DFT results

We ran PBE on triclinic Na4TeO5 (P-1, #2) (biaxially strained by -2.4% in the (100) plane) and found that its cell parameter a is 5.804 Å, its b-axis lattice constant is 5.676 Å, its lattice parameter c is 8.425 Å, its theoretical density is 4.029 g/cm^3, its average nearest-neighbor distance is 2.103 Å and its shortest bond length from Na to its first coordination sphere is 2.285 Å. When Na4TeO5 (P-1) is measured, a = 5.563, b = 5.714, c = 8.462 Å (on the paper's own axes).
When monoclinic ZrMoSi4 (P2, #3) (uniaxial strain ∥ [001]: +1.6%) is calculated with PBE, the cell parameter a is 4.799 Å, the b-axis lattice constant is 6.628 Å, the lattice parameter c is 8.589 Å, the theoretical density is 5.462 g/cm^3, the average nearest-neighbor distance is 2.578 Å and the shortest bond length from Zr to its first coordination sphere is 2.648 Å.
When triclinic Mg3Fe4Al2 (P-1, #2) is calculated with PBE, the cell parameter a is 5.009 Å, the b-axis lattice constant is 5.009 Å and the lattice parameter c is 12.22 Å.
We ran PBEsol on monoclinic Ge2Bi2Te5 (Cm, #8) (biaxially strained by +1% in the (010) plane) and found that its cell parameter a is 13.69 Å, its b-axis lattice constant is 6.092 Å, its lattice parameter c is 9.661 Å, its theoretical density is 6.945 g/cm^3, its average nearest-neighbor distance is 2.873 Å and its shortest bond length from Te to its first coordination sphere is 2.740 Å. In experiments on unstrained Ge2Bi2Te5 (trigonal, P-3m1), the density is 7.28 g/cm³ (87 K, calculated from lattice parameters).
We ran PBE on orthorhombic Cu2NiO4 (Imma, #74) (biaxially strained by -1% in the (001) plane) and found that its cell parameter a is 5.604 Å, its b-axis lattice constant is 5.668 Å, its lattice parameter c is 8.910 Å, its theoretical density is 5.862 g/cm^3, its average nearest-neighbor distance is 1.925 Å and its shortest bond length from O to its first coordination sphere is 1.910 Å.
We ran r²SCAN+D3(BJ) on hexagonal YNbSe2Te2 (P-6m2, #187) (pressure: 6 GPa) and found that its cell parameter a is 3.760 Å, its lattice parameter c is 11.95 Å, its theoretical density is 6.749 g/cm^3, its average nearest-neighbor distance is 2.773 Å, its shortest bond length from Te to its first coordination sphere is 2.782 Å and its maximum first-shell bond length around tellurium is 2.782 Å.
When tetragonal PdAuPb4 (I422, #97) (biaxially strained by -1.2% in the (001) plane) is calculated with r²SCAN, the cell parameter a is 7.053 Å, the lattice parameter c is 5.978 Å, the theoretical density is 12.64 g/cm^3, the average nearest-neighbor distance is 3.021 Å, the shortest bond length from Pd to its first coordination sphere is 2.989 Å and the maximum first-shell bond length around palladium is 3.036 Å.
When cubic SrZrO3 (Pm-3m) (at 5 GPa, started as Pmmm) is calculated with PBEsol, the cell parameter a is 4.088 Å, the theoretical density is 5.513 g/cm^3, the average nearest-neighbor distance is 2.213 Å and the closest interatomic contact involving zirconium is 2.044 Å. Experiment gives SrZrO3 (cubic perovskite, Pm-3m) at ambient pressure a = 4.154 Å (high-temperature phase, stable above 1360 K). Experiment gives SrZrO3 (cubic, Pm-3m) at ambient pressure a density of 5.48 g/cm³ (theoretical (X-ray) density).
When monoclinic YScSi2O7 (C2, #5) (biaxially strained by -0.8% in the (100) plane) is calculated with PBEsol, the cell parameter a is 6.729 Å, the b-axis lattice constant is 8.600 Å, the lattice parameter c is 4.666 Å, the theoretical density is 3.788 g/cm^3, the average nearest-neighbor distance is 1.733 Å and the shortest bond length from Si to its first coordination sphere is 1.635 Å.
We ran PBEsol on La2IrSn4 (Amm2) and found that its cell parameter a is 4.559 Å, its b-axis lattice constant is 4.588 Å, its lattice parameter c is 17.43 Å, its theoretical density is 8.608 g/cm^3, its average nearest-neighbor distance is 2.859 Å and its shortest bond length from Sn to its first coordination sphere is 2.560 Å.
When hexagonal WMo3N4 (P-6m2, #187) (uniaxial strain ∥ [0001]: -3%) is calculated with PBEsol, the cell parameter a is 2.860 Å, the lattice parameter c is 11.01 Å, the theoretical density is 11.23 g/cm^3, the average nearest-neighbor distance is 2.131 Å, the shortest bond length from Mo to its first coordination sphere is 2.125 Å and the maximum first-shell bond length around molybdenum is 2.198 Å.
When TaWS4 (P-6m2) (-0.5% biaxial strain in the (0001) plane) is calculated with PBE+D3(BJ), the cell parameter a is 3.210 Å, the lattice parameter c is 12.04 Å, the theoretical density is 7.616 g/cm^3, the average nearest-neighbor distance is 2.432 Å, the shortest bond length from S to its first coordination sphere is 2.418 Å and the maximum first-shell bond length around sulfur is 2.446 Å.
When tetragonal Pb3SnTe4 (P4/mmm, #123) is calculated with r²SCAN, the cell parameter a is 4.594 Å, the lattice parameter c is 12.99 Å, the theoretical density is 7.576 g/cm^3 and the average nearest-neighbor distance is 3.226 Å.
When a sheet of SnSb2Te4 is calculated with PBE, the cell parameter a is 4.374 Å, the average nearest-neighbor distance is 3.087 Å and the vertical distance between the top and bottom atoms is 11.14 Å.
We ran PBE+D3(BJ) on 2H-SnS2 (P-3m1) (-1.2% biaxial strain in the (0001) plane) and found that its cell parameter a is 3.623 Å, its lattice parameter c is 5.858 Å, its theoretical density is 4.558 g/cm^3, its average nearest-neighbor distance is 2.570 Å, its shortest bond length from S to its first coordination sphere is 2.570 Å and its maximum first-shell bond length around sulfur is 2.570 Å. In experiments on SnS2 (P-3m1), a = 3.649, c = 5.902 Å (single crystal, grown by chlorine vapor transport, 730-680 C, X-ray diffraction). In experiments on unstrained SnS2 (berndtite, P-3m1), the density is 4.5 g/cm³ (synthetic).
When rhombohedral In5Sb4As (R3m, #160) (uniaxial strain ∥ [0001]: +1.5%) is calculated with PBEsol, the cell parameter a is 4.537 Å, the lattice parameter c is 56.57 Å, the theoretical density is 5.611 g/cm^3, the average nearest-neighbor distance is 2.771 Å, the shortest bond length from As to its first coordination sphere is 2.659 Å and the maximum first-shell bond length around arsenic is 2.733 Å.
We ran PBEsol on monoclinic AlSbP2Cl2 (P2/m, #10) and found that its cell parameter a is 4.832 Å, its b-axis lattice constant is 3.894 Å, its lattice parameter c is 7.129 Å, its theoretical density is 3.557 g/cm^3, its average nearest-neighbor distance is 2.378 Å and its conventional unit-cell parameter β is 101.4 °.
When orthorhombic MnFe2Pd4Ni5 (Pmm2, #25) (biaxially strained by -2% in the (001) plane) is calculated with PBEsol, the cell parameter a is 3.561 Å, the b-axis lattice constant is 3.597 Å, the lattice parameter c is 11.30 Å, the theoretical density is 10.16 g/cm^3, the average nearest-neighbor distance is 2.530 Å and the shortest bond length from Ni to its first coordination sphere is 2.525 Å.
When rhombohedral MgCdS2 (R-3m, #166) (biaxially strained by -0.75% in the (0001) plane) is calculated with PBE, the cell parameter a is 3.769 Å, the lattice parameter c is 18.71 Å, the theoretical density is 4.347 g/cm^3, the average nearest-neighbor distance is 2.652 Å, the shortest bond length from Cd to its first coordination sphere is 2.728 Å and the maximum first-shell bond length around cadmium is 2.728 Å.
When hexagonal HoCo3BC3 (P6_3/m, #176) is calculated with PBE, the cell parameter a is 7.714 Å and the lattice parameter c is 3.198 Å.
We ran PBE+D3(BJ) on trigonal MgCdPI (P3m1, #156) (biaxially strained by -1% in the (0001) plane) and found that its cell parameter a is 4.302 Å, its lattice parameter c is 7.502 Å, its theoretical density is 4.068 g/cm^3, its average nearest-neighbor distance is 2.550 Å, its shortest bond length from P to its first coordination sphere is 2.405 Å and its maximum first-shell bond length around phosphorus is 2.486 Å.
We ran PBE on orthorhombic Lu4CoNi2Ge12 (Pmm2, #25) and found that its cell parameter a is 4.015 Å, its b-axis lattice constant is 4.026 Å and its lattice parameter c is 21.45 Å.
When Lu2Mn5Zn12 (R-3m) is calculated with PBE, the cell parameter a is 8.799 Å and the lattice parameter c is 13.20 Å.
When rhombohedral PbCd3Se2Te2 (R3m, #160) is calculated with PBE, the cell parameter a is 4.274 Å, the lattice parameter c is 41.92 Å, the theoretical density is 7.194 g/cm^3 and the average nearest-neighbor distance is 2.970 Å.